GGA-PBEsol predicts that Ba9Te2Se in C2/m (remark: without LO-TO splitting) has a highest phonon wavenumber at q = 0 (without LO–TO splitting) of 120 cm⁻¹.

r²SCAN+rVV10 gives PdSe2 in P21/c (+2% biaxial strain in the (001) plane) (remark: without LO-TO splitting) a highest phonon wavenumber at q = 0 (without LO–TO splitting) of 261 cm⁻¹. When unstrained PdSe2 (orthorhombic puckered pentagonal layered, Pbca) is measured, the highest zone-centre phonon is 271.5 cm⁻¹ (300 K, Raman).

r²SCAN gives K4CdAs2 in R-3m (remark: without LO-TO splitting) a highest phonon wavenumber at q = 0 (without LO–TO splitting) of 258 cm⁻¹.

GGA-PBEsol predicts that AlVO$_4$ (aluminum vanadium oxide) in F$\bar{4}$3m (+2% biaxial strain in the (001) plane, other dimensions held) (remark: without LO-TO splitting) has a highest phonon wavenumber at q = 0 (without LO–TO splitting) of 961 cm⁻¹.

MACE-MPA-0 (machine-learned potential) predicts that Y$_2$FeZnO$_6$ (yttrium iron zinc oxide) in R$\bar{3}$ (on the lattice of La2FeZnO6) (remark: without LO-TO splitting) has a highest phonon wavenumber at q = 0 (without LO–TO splitting) of 473 cm⁻¹.

GGA-PBEsol gives the Pt-Co compound PtCo$_2$ in Cmcm (remark: without LO-TO splitting) a highest phonon wavenumber at q = 0 (without LO–TO splitting) of 258 cm⁻¹.

r²SCAN predicts that zincblende MgSe (+1.5% biaxial strain in the (001) plane) (remark: without LO-TO splitting) has a highest phonon wavenumber at q = 0 (without LO–TO splitting) of 271 cm⁻¹.

MACE-MPA-0 (machine-learned potential) predicts that TiNbMoSi6 in P2 (remark: without LO-TO splitting) has a highest phonon wavenumber at q = 0 (without LO–TO splitting) of 409 cm⁻¹.

r²SCAN predicts that tetragonal Mn$_3$Ga (+1% uniaxial strain along [001]) (remark: without LO-TO splitting) has a highest phonon wavenumber at q = 0 (without LO–TO splitting) of 258 cm⁻¹.

r²SCAN predicts that K₂PbHfTe₄ (potassium lead hafnium telluride) in P2/m (remark: without LO-TO splitting) has a highest phonon wavenumber at q = 0 (without LO–TO splitting) of 149 cm⁻¹.

rVV10 predicts that Sb$_4$Se$_3$ in Pnma (at 2 GPa) (remark: without LO-TO splitting) has a highest phonon wavenumber at q = 0 (without LO–TO splitting) of 189 cm⁻¹.

GGA-PBEsol predicts that Mg$_2$Pb$_3$S$_5$ (magnesium lead sulfide) in R$\bar{3}$m (-1% uniaxial strain along [1-100]) (remark: without LO-TO splitting) has a highest phonon wavenumber at q = 0 (without LO–TO splitting) of 319 cm⁻¹.

GGA-PBEsol predicts that Al4P2AsSb in R3m (+1.5% biaxial strain in the (0001) plane) (remark: without LO-TO splitting) has a highest phonon wavenumber at q = 0 (without LO–TO splitting) of 425 cm⁻¹.

HSE gives D022 VAl$_3$ in I4/mmm (+1% biaxial strain in the (110) plane, other dimensions held) (remark: without LO-TO splitting) a highest phonon wavenumber at q = 0 (without LO–TO splitting) of 399 cm⁻¹.

GGA-PBEsol gives the La-Ru compound LaRu in P6$_3$/mmc (remark: without LO-TO splitting) a highest phonon wavenumber at q = 0 (without LO–TO splitting) of 291 cm⁻¹.

HSE06+D3 gives orthorhombic HgO (+2% biaxial strain in the (001) plane, other dimensions held) (remark: without LO-TO splitting) a highest phonon wavenumber at q = 0 (without LO–TO splitting) of 630 cm⁻¹.

PET-OMat-S+D3(BJ) (machine-learned potential) gives HgZn$_2$SSe$_2$ in Imm2 (remark: without LO-TO splitting) a highest phonon wavenumber at q = 0 (without LO–TO splitting) of 275 cm⁻¹.

r²SCAN predicts that the W-Mo compound WMo$_3$ in Cmmm (remark: without LO-TO splitting) has a highest phonon wavenumber at q = 0 (without LO–TO splitting) of 261 cm⁻¹.

GGA-PBEsol predicts that Y$_3$InN (yttrium indium nitride) in Pm$\bar{3}$m (remark: without LO-TO splitting) has a highest phonon wavenumber at q = 0 (without LO–TO splitting) of 418 cm⁻¹.

PET-MAD-S 1.6 (machine-learned potential) gives the Ba-Cd-In compound Ba$_2$Cd$_2$In in Immm (remark: without LO-TO splitting) a highest phonon wavenumber at q = 0 (without LO–TO splitting) of 118 cm⁻¹.

r²SCAN gives Cs$_2$Na$_3$LiF$_6$ (cesium sodium lithium fluoride) in C2 (remark: without LO-TO splitting) a highest phonon wavenumber at q = 0 (without LO–TO splitting) of 414 cm⁻¹.

r²SCAN+D3(BJ) gives Zr3S5Te in P3m1 (remark: without LO-TO splitting) a highest phonon wavenumber at q = 0 (without LO–TO splitting) of 342 cm⁻¹.

GGA-PBEsol gives rocksalt SnTe (+2% biaxial strain in the (111) plane) (remark: doubtful: the k-mesh, or the interpolation on it, may be too coarse; without LO-TO splitting) a highest phonon wavenumber at q = 0 (without LO–TO splitting) of 39 cm⁻¹. As measured, unstrained SnTe (rock salt, Fm-3m) has a zone-centre TO phonon of 3.2 meV (4 K).

HSE gives SrCuSeF in P4/nmm (-2% uniaxial strain along [110]) (remark: without LO-TO splitting) a highest phonon wavenumber at q = 0 (without LO–TO splitting) of 310 cm⁻¹.

PET-MAD-S 1.6 (machine-learned potential) gives the Ti-W-Ru compound Ti$_3$WRu$_2$ in P4/mmm (remark: without LO-TO splitting) a highest phonon wavenumber at q = 0 (without LO–TO splitting) of 345 cm⁻¹.

HSE predicts that MAX-phase Ta$_2$GaC (-2.4% biaxial strain in the (0001) plane) (remark: without LO-TO splitting) has a highest phonon wavenumber at q = 0 (without LO–TO splitting) of 718 cm⁻¹.

r²SCAN+D3(BJ) gives Mg$_2$CdZnO$_4$ (magnesium cadmium zinc oxide) in I$\bar{4}$2m (+2.4% biaxial strain in the (001) plane, other dimensions held) (remark: without LO-TO splitting) a highest phonon wavenumber at q = 0 (without LO–TO splitting) of 504 cm⁻¹.

PET-MAD-S 1.6 (machine-learned potential) gives 9R-BaRuO$_3$ in R$\bar{3}$m (+1.6% uniaxial strain along [0001]) (remark: without LO-TO splitting) a highest phonon wavenumber at q = 0 (without LO–TO splitting) of 606 cm⁻¹. Measurements on unstrained BaRuO3 (9-layer polytype, R-3m) find a highest zone-centre phonon of 625 cm⁻¹ (single crystal, 300 K, Raman scattering).

r²SCAN gives NaSc₂BiO₆ (sodium scandium bismuth oxide) in R3 (remark: without LO-TO splitting) a highest phonon wavenumber at q = 0 (without LO–TO splitting) of 658 cm⁻¹.

GGA-PBEsol gives Li$_2$MgZnSb$_2$ (lithium magnesium zinc antimonide) in P$\bar{4}$m2 (remark: without LO-TO splitting) a highest phonon wavenumber at q = 0 (without LO–TO splitting) of 351 cm⁻¹.

GGA-PBEsol gives In$_2$BiSbS$_6$ in Pmn2$_1$ (remark: without LO-TO splitting) a highest phonon wavenumber at q = 0 (without LO–TO splitting) of 311 cm⁻¹.

GGA-PBEsol predicts that Cu2MgSiS4 in Pc (remark: without LO-TO splitting) has a highest phonon wavenumber at q = 0 (without LO–TO splitting) of 511 cm⁻¹.